## beta-indium monoselenide, at 0.5 GPa
rev-vdW-DF2 results
lowest zone-centre optic mode frequency (negative when imaginary): 12.32 cm⁻¹

## InGa6As5Bi2 in Imm2
vdW-DF-cx results
remark: doubtful: it includes the strain energy of another functional's geometry
ΔHf: -0.2 eV/atom

## HgTl2PbBr4 in C2/m, -1.5% biaxial strain in the (100) plane
MVS results
CBM effective mass: 0.34 m_0

## In2W3O12 in Pbcn
r2SCAN results
volume: 19 Å³/atom
observed: volume 18.38 Å³/atom (diffraction)

## orthorhombic SrBa2Ag3AsSb2 in Amm2, orthorhombic
LDA results
calculated band gap Eg: 0.0 eV

## Ba2CoNiN2 in Pmmm
PBEsol results
magnetic moment per atom: 0.0 μB per atom

## NbW7 in P4/mmm, +1.2% uniaxial strain along [110]
HSE06 results
volume: 16 Å³/atom

## triclinic AlGaZnSe2TeS in P1, triclinic
r2SCAN results
remark: doubtful
direction-averaged hole mass mh (harmonic mean): 0.565 m_0

## cubic ordered Cd0.125Zn0.875 in Fm-3m, cubic
GAM results
remark: without LO-TO splitting
highest-frequency Γ mode without LO–TO splitting: 200 cm⁻¹

## rhombohedral Zn3V2O8 (zinc orthovanadate) in R-3m, rhombohedral, -1% biaxial strain in the (0001) plane
RS-DDH results
calculated band gap Eg: 5.1 eV
observed: unstrained Zn3V2O8 (Cmce): band gap 2.96 eV (powder, UV-vis absorption edge with integrating sphere)

## tetragonal Mo2W4NbTa in P-4m2, tetragonal
AM05 results
remark: doubtful: it includes the strain energy of another functional's geometry
ΔHf: -0.1 eV/atom

## rutile magnesium fluoride in P4_2/mnm, tetragonal, -3% biaxial strain in the (001) plane
optB88-vdW results
ΔE vs. the undeformed cell: 12.89 meV per atom
average in-plane stress (tensile positive): -6.213 GPa

## orthorhombic LaCoO3 (lanthanum cobaltite) in Imma, orthorhombic
r2SCAN results
DOS within ~0.2 eV of EF: 0.107 states/eV per atom
near-EF spin polarization: 94.97 %
largest atomic spin magnetic moment: 1.929 μB

## tetragonal Au2USi2 in P4/nmm, tetragonal
PBEsol+U results
remark: not the ground state
DOS within ~0.2 eV of EF: 1.690 states/eV per atom
near-EF spin polarization: 81.29 %
largest atomic spin magnetic moment: 2.350 μB
observed: Au2USi2 (tetragonal ThCr2Si2 type, I4/mmm): ordered moment 0.9 μB (single crystal, for U, 2 K, single-crystal neutron diffraction with bulk magnetization)

## trigonal Sn3S4Te2 in P3m1, trigonal, +2% biaxial strain in the (0001) plane
HSE06+D3(BJ) results
calculated band gap Eg: 0.0 eV

## tetragonal AlHg2NaS4 in I-42m, tetragonal
PET-OMat-S (machine-learned potential) results
modulus of rigidity (Hill average): 13.23 GPa
E_VRH: 36.14 GPa
elastic stiffness constant C11: 64.39 GPa
elastic stiffness constant C12: 39.70 GPa
elastic stiffness constant C13: 40.43 GPa
elastic stiffness constant C33: 44.57 GPa

## rhombohedral Pb3GeSi10 in R3m, rhombohedral
r2SCAN results
density: 4.816 g/cm³
average nearest-neighbour interatomic distance: 2.411 Å
lattice parameter along the a axis: 4.069 Å
length of lattice vector c: 70.34 Å
mean Pb-site bond distance (CN = 4): 2.645 Å

## trigonal Sn3VSe8 in P-3m1, trigonal
r2SCAN+rVV10 results
DOS within ~0.4 eV of EF: 0.290 states/eV per atom
near-EF spin polarization: 68.87 %
largest atomic spin magnetic moment: 1.712 μB

## orthorhombic Hg3AgNb6 in Amm2, orthorhombic
PBEsol results
ΔHf: 0.1 eV/atom

## SbMnSe5 in P21/m
r2SCAN+rVV10 results
volume: 25 Å³/atom

## chalcopyrite AgGaS2 in I-42d
r2SCAN results
volume: 21 Å³/atom
observed: volume 21.15 Å³/atom (diffraction)

## Ca2Cu2CoO2S2 in I4/mmm
MACE-MPA-0 (machine-learned potential) results
remark: doubtful: it relaxed to a cell whose proportions differ from the given one's by over 8%
modulus of rigidity (Hill average): 44.25 GPa
E_VRH: 112.4 GPa
elastic stiffness constant C11: 176.4 GPa
elastic stiffness constant C12: 69.39 GPa
elastic stiffness constant C13: 43.49 GPa
elastic stiffness constant C33: 103.5 GPa

## orthorhombic Ir6Hf3TiY2 in Immm, orthorhombic
TASK results
DOS within ~0.4 eV of EF: 0.543 states/eV per atom

## NbCo6Mo in P4/mmm
SevenNet-l3i5 (machine-learned potential) results
modulus of rigidity (Hill average): 59.66 GPa
E_VRH: 163.6 GPa
elastic stiffness constant C11: 255.5 GPa
elastic stiffness constant C12: 211.0 GPa
elastic stiffness constant C13: 175.9 GPa
elastic stiffness constant C33: 268.2 GPa

## tetragonal Pb2Pd2Y in I4/mmm, tetragonal
AM05 results
calculated band gap Eg: 0.0 eV

## tetragonal dichromium boride, at 1.5 GPa
HSE06 results
calculated band gap Eg: 0.0 eV
observed: Cr2B (tetragonal, I4/mcm) at ambient pressure: band gap 0 eV (metallic, no gap)

## trigonal AgRh3Ir2 in P3m1, trigonal
r2SCAN results
DOS within ~0.2 eV of EF: 1.228 states/eV per atom

## orthorhombic MgTiO3 (magnesium titanate) in Cmcm, orthorhombic
PBEsol results
shear sound speed (polycrystalline): 4.127 km/s
Debye temperature ΘD from the average sound velocity: 648.0 K
observed: MgTiO3 (R-3): Debye temperature 687 K (from elastic constants, from the density and sound velocities measured by Liebermann); MgTiO3 (ilmenite structure, R-3): transverse speed of sound 4.49 km/s (polycrystal)

## tetragonal BiPbSe2F in P4/nmm, tetragonal, on the lattice of BaBiSe2F
r2SCAN results
remark: doubtful
direction-averaged hole mass mh (harmonic mean): 0.258 m_0

## triclinic C22H12O4 in P-1, triclinic
SCC-DFTB+LJ (tight binding) results
calculated band gap Eg: 2.0 eV

## orthorhombic Cu3Mo4 in Fmmm, orthorhombic, +3.6% uniaxial strain along [001], other dimensions held
HISS results
calculated band gap Eg: 0.0 eV

## alpha-titanium, +2.25% shear strain between [0001] and [11-20]
PET-OMat-S (machine-learned potential) results
ΔE vs. the undeformed cell: 1.392 meV per atom
shearing stress (τ): 0.919 GPa